rock-salt yttrium monosulfide (space group Fm-3m)
functional: PET-OMAD-S (machine-learned potential)
mean atomic volume: 20.3 A^3/atom
experimental value: volume = 20.65 Å³/atom (diffraction)

PtRhCuAl (space group P4_2/mmc)
functional: HSE06
mean atomic volume: 13.3 A^3/atom

Ti2V (space group Cmcm)
functional: PBEsol
mean atomic volume: 15.4 A^3/atom

In2CuAu (space group Amm2)
functional: rev-vdW-DF2
mean atomic volume: 20.4 A^3/atom

Sc3ZnAl3Ge2 (space group P-62m)
functional: PET-OMAD-S (machine-learned potential)
mean atomic volume: 17.3 A^3/atom

ZnSc4As4S (space group R3m)
functional: PBEsol
mean atomic volume: 25.9 A^3/atom

ordered Si0.5Ge0.125Sn0.375 (space group Amm2)
functional: HSE06
mean atomic volume: 25.5 A^3/atom

Al2SnSe (space group I-42d)
functional: TM
mean atomic volume: 26.3 A^3/atom

TiMnGa2 (space group P4/mmm)
functional: PBEsol
mean atomic volume: 13.9 A^3/atom

MgZnPb2As4 (space group I-4), under uniaxial strain of +1.2% in the [100] direction
functional: r2SCAN
mean atomic volume: 28.0 A^3/atom

NbSe (space group P63/mmc)
functional: rMS-RPBEl
mean atomic volume: 17.6 A^3/atom

Ga3AlPAs3 (space group P3m1), biaxially strained by +1% in the (0001) plane
functional: AM05
mean atomic volume: 22.5 A^3/atom

KSnH (space group Ama2)
functional: AM05
mean atomic volume: 27.8 A^3/atom

zinc selenide (ZnSe) (space group P6_222)
functional: LDA
mean atomic volume: 19.5 A^3/atom
experimental value: ZnSe (F-43m): volume = 22.76 Å³/atom (diffraction)

CdZn3S2Se2 (space group Amm2)
functional: PET-OMAD-S (machine-learned potential)
mean atomic volume: 22.1 A^3/atom

Sr2Ag (space group Pnnm)
functional: MACE-MPA-0 (machine-learned potential)
mean atomic volume: 44.2 A^3/atom